DFT results

formula & space group & method & result & measured \\
\hline
monoclinic InHf₂NbO₈ & P2 & r2SCANh & theoretical direct band gap 4.79 eV; decomposition energy ΔEd (compound minus competing phases) 28 meV/atom & - \\
trigonal Ba₂SnCl₆ & P31m & HSE06 & theoretical direct band gap 5.00 eV & - \\
orthorhombic KNbSe₃ & Pna2₁ & HSE06 & theoretical direct band gap 0.10 eV & - \\
orthorhombic CsCu₅Se₃ & Pmma & HSE06 & theoretical direct band gap 1.07 eV; theoretical density 5.93 g/cm³; decomposition energy ΔEd (compound minus competing phases) -10 meV/atom & band gap 1.4 eV (optical absorption) \\
orthorhombic CsNaSnSe₂ & Pnma & r2SCAN+rVV10 & theoretical direct band gap 0.50 eV & - \\
Ag3AsS4 & Pmn21 & HSE06 & theoretical direct band gap 1.57 eV & - \\
Mg3GaN3 & R3m & HSE06 & theoretical direct band gap 2.47 eV; theoretical density 3.63 g/cm³; decomposition energy ΔEd (compound minus competing phases) 50 meV/atom & - \\
LiScZr2S6 & P-31m & HSE06 & theoretical direct band gap 2.57 eV & - \\